Simulation summary

compound  symmetry  case  method  remark  result  experiment
rock-salt YSb  Fm-3m, cubic  under 6 GPa pressure  GGA-PBEsol  -  lattice parameter a 5.959 angstrom; ρ 6.611 g/cm^3; average nearest-neighbor distance 2.980 angstrom; shortest bond length from Y to its first coordination sphere 2.980 angstrom; maximum distance from Y to its first-shell neighbors 2.980 angstrom; volume change -7.584 %  YSb (Fm-3m) at ambient pressure: a = 6.165 Å (single crystal, 293 K, single-crystal X-ray diffraction); YSb (cubic, Fm-3m) at ambient pressure: density 5.97 g/cm³
Sc4AlInN6  C2/m  -  GGA-PBE  -  calculated Eg (direct) 1.144 eV  -
SnWTe4  -  2D form  GGA-PBEsol  -  calculated band gap 0.00 eV  -
Sn2SrSi2  P-3m1, trigonal  -  PET-OMat-S (machine-learned potential)  -  bulk elastic modulus 42 GPa  -
In3ScBi2Sb2Te12  -  2D form, biaxially strained in plane by -1.5%  HSEsol  -  calculated Eg (direct) 0.449 eV  -
BC2P  Pmm2, orthorhombic  -  GGA-PBEsol  without LO-TO splitting  highest Γ-point phonon frequency 1025 cm⁻¹  -
SnPbAs2  R3m, rhombohedral  -  r²SCAN+rVV10  -  formation enthalpy 0.00 eV per atom  -
LuLaMgO4  I4mm, tetragonal  -  HSE06@PBE  -  calculated band gap 4.65 eV  -
Al4PAs3  I-42m  -  MACE-MPA-0 (machine-learned potential)  without LO-TO splitting  highest Γ-point phonon frequency 380 cm⁻¹  -
Ti3NiSi4  Pm  +1% biaxial strain in the (001) plane  GGA-PBE  -  DOS within ~0.2 eV of EF 0.505 states/eV per atom; E_strained − E_unstrained 1.046 meV atom⁻¹; mean in-plane stress (negative in compression) 1.077 GPa  -
beta-CsCl  -  -  GGA-PBEsol  -  mean clamped-ion dielectric constant 2.505  CsCl (phase not stated): electronic permittivity 2.6 (square of refractive index, labelled sodium D line)
BN  P63/mmc, hexagonal  -  GFN1-xTB (tight binding)  -  bulk elastic modulus 126 GPa  bulk modulus 36.7 GPa (h-BN)
HfGeO4  R-3m  on the lattice of HfZrO4  HSE  -  calculated Eg (direct) 2.914 eV  -
GeSi2  C2/m, monoclinic  (001) in-plane biaxial strain of -4.5%  HSEsol  -  calculated band gap 0.33 eV  -
In2SeS  R3m, rhombohedral  -  DFT-LDA  -  hole conductivity effective mass (directional harmonic mean) 0.129 m_0  -
Ti2SnBa3O9  P4/mmm, tetragonal  -  GGA-PBEsol  -  calculated Eg (direct) 1.886 eV  -
Sn2NF4Br  Pmmm  -  GGA-PBE  -  DOS within ~0.2 eV of EF 0.758 states/eV per atom  -
ZrHf3Se6Te2  Pm, monoclinic  -  r²SCAN+rVV10  -  calculated Eg (direct) 0.260 eV  -
GeSi3O8  C2, monoclinic  (100) in-plane biaxial strain of -0.8%  MACE-MPA-0 (machine-learned potential)  -  V/N 15.5 Å³/atom  -
SnMg2GeO6  R3, rhombohedral  -  GGA-PBE  -  V/N 10.9 Å³/atom  -
rock-salt ScBi  Fm-3m  +1% uniaxial strain along [111]  PET-MAD-S 1.6 (machine-learned potential)  -  V/N 27.3 Å³/atom  -
L10 FePd  -  ferromagnetic (100) planes stacked antiferromagnetically  GGA-PBE  -  magnetic moment per atom 0.00 μ_B/atom  FePd (alloy, Fm-3m): saturation moment per atom 1.685 μB (magnetic induction)
AlNi2VO6  R3, rhombohedral  -  GGA-PBE  doubtful  electron effective mass m* 1.63 m_0  -
Bi2Sb2Se3Te3  Cm  -  PBEsol+D3(BJ)  doubtful: it includes the strain energy of another functional's geometry  formation enthalpy -0.15 eV per atom  -
Sb  Pm-3m, cubic  -  DFT-LDA  -  bulk elastic modulus 64 GPa  Sb (R-3m): bulk modulus 41.1 GPa (298 K)
SnCdHg4Sr2  R-3m, rhombohedral  -  GGA-PBE  -  V/N 28.0 Å³/atom  -
TiZrPb2O6  Pmm2, orthorhombic  -  GGA-PBEsol  -  lattice parameter a 4.008 angstrom; lattice parameter b 7.934 angstrom; length of lattice vector c 4.273 angstrom; ρ 7.938 g/cm^3; average nearest-neighbor distance 2.033 angstrom; shortest bond length from O to its first coordination sphere 1.759 angstrom  -
CoFe3Li4Se8  R-3m, rhombohedral  -  DFT-LDA  doubtful: it includes the strain energy of another functional's geometry  formation enthalpy -0.61 eV per atom  -
Ti3HfSi2Ge2  Pm, monoclinic  -  DFT-LDA  -  V/N 15.4 Å³/atom  -
Ni2TiCoGe4  Pm, monoclinic  (100) in-plane biaxial strain of +2%  GGA-PBE  -  V/N 15.0 Å³/atom  -
ThOTe  P4/nmm, tetragonal  -  PBE0  -  calculated band gap 1.32 eV  optical gap 1.45 eV (at an unstated temperature, by optical absorption, on a single crystal)
antifluorite Li2O  -  under 3 GPa pressure  GGA-PBE  -  V/N 8.2 Å³/atom  Li2O (Fm-3m) at ambient pressure: volume 8.19 Å³/atom (diffraction)